Calculated properties

With DFT-PBEsol, we obtain for the nickel titanium telluride NiTi2Te4 in C2/m, monoclinic a lowest optical phonon at the zone centre (negative if imaginary) of 77.01 cm⁻¹.

Calculations on MnSnSe4 in P2/m (spins up-down-up-down) with hybrid DFT (HSE06) yield a calculated band gap of 0.00 eV.

Calculations on RbVCl6 in C2/m with hybrid DFT (HSE06) yield a calculated smallest direct gap of 2.096 eV.

With DD-PBE0, we obtain for antimony pentafluoride (SbF5) in I4/m, tetragonal a calculated band gap of 9.12 eV.

With DFT (LDA), we obtain for HfPtS3Te in P3m1, trigonal (remark: doubtful: the gap is so narrow that the bands may be inverted) a mean electron mass of 0.60 m_e.

With DFT (r2SCAN), we obtain for the molybdenum tungsten germanide MoW2Ge in Ama2, orthorhombic a density of 14.60 g/cm³, a mean distance to the nearest neighbour of 2.548 Å, a lattice constant a of 4.980 Å, a lattice constant b of 7.000 Å, a lattice constant c of 6.998 Å and a mean distance from the W site to its 14 nearest neighbours of 2.882 Å.

Experimentally, unstrained CoB (Pnma) has a volume of 7.86 Å³/atom (diffraction). With MACE-MPA-0 (machine-learned potential), we obtain for cobalt monoboride (CoB) in I41/amd, tetragonal (biaxial ε∥ = -1%, (001) plane) a volume of 7.8 Å³/atom.

Calculations on the cesium indium molybdenum oxide CsInMo2O8 in P-3m1, trigonal with MACE-MPA-0 (machine-learned potential) yield a volume of 22.3 Å³/atom.

With HISS, we obtain for BaCaO2 in P4/mmm a calculated band gap of 4.14 eV.

Calculations on intermetallic CdZn in Pm-3m, cubic with TM (remark: doubtful) yield a mean Fermi velocity of 12.44 10⁵ m/s.

With PET-MAD-S 1.6 (machine-learned potential), we obtain for B3Al4As6Sb in Imm2 an energy of formation of -0.15 eV/atom.

Calculations on LuIrAl in P-62m with optPBE-vdW yield a calculated band gap of 0.00 eV.

With DD-RSH-CAM, we obtain for the rubidium zirconium titanium antimonide Rb4ZrTiSb4 in I222, orthorhombic a calculated smallest direct gap of 0.856 eV.

Calculations on intermetallic WCu7 in I4/mmm, tetragonal with MACE-MPA-0 (machine-learned potential) yield a lowest optical phonon at the zone centre (negative if imaginary) of 64.65 cm⁻¹.

Calculations on CuIn4MnSe8 in R3m with hybrid DFT (HSE06) yield an energy of formation of -0.61 eV/atom.

Experiment gives unstrained BiNbO4 (P-1) a volume of 13.55 Å³/atom (diffraction). With MACE-MPA-0 (machine-learned potential), we obtain for bismuth niobate (BiNbO4) in Cmc21, orthorhombic (biaxial ε∥ = +1.5%, (001) plane) a volume of 14.8 Å³/atom.

With hybrid DFT (HSE06), we obtain for intermetallic Cu4Ni in I4/mmm, tetragonal a density of states within about 0.2 eV of the Fermi level of 0.315 states/eV per atom.

Calculations on the strontium iron oxide SrFe2O6 in P-31m, trigonal with optB86b-vdW+SOC (remark: not the ground state) yield a net moment of 0.67 μB/atom.

With DFT (LDA), we obtain for IrPd3 in Pm-3m a lowest optical phonon at the zone centre (negative if imaginary) of 143.0 cm⁻¹.

With PBEsol+DMFT, we obtain for Ti2FeIr2CoAl2 in P-4m2, tetragonal a largest lasting moment of a d shell in the paramagnet of 0.594 μB, a largest instantaneous moment of a d shell of 1.657 μB and a mass enhancement of the quasiparticles of 1.839.

Calculations on intermetallic MgZnLa2Al2 in Immm, orthorhombic with hybrid DFT (HSE06) yield a lowest optical phonon at the zone centre (negative if imaginary) of 81.44 cm⁻¹.

Calculations on Li7Mn5O12 in P2/m with optB86b-vdW yield a net moment of 0.50 μB/atom.

Calculations on Mn2Ti2CSi2 in I4/mmm with PET-OMat-S (machine-learned potential) yield a volume of 12.7 Å³/atom.

Calculations on Pb5C3Ge2 in P3m1, trigonal with DFT-PBEsol yield a volume of 23.3 Å³/atom.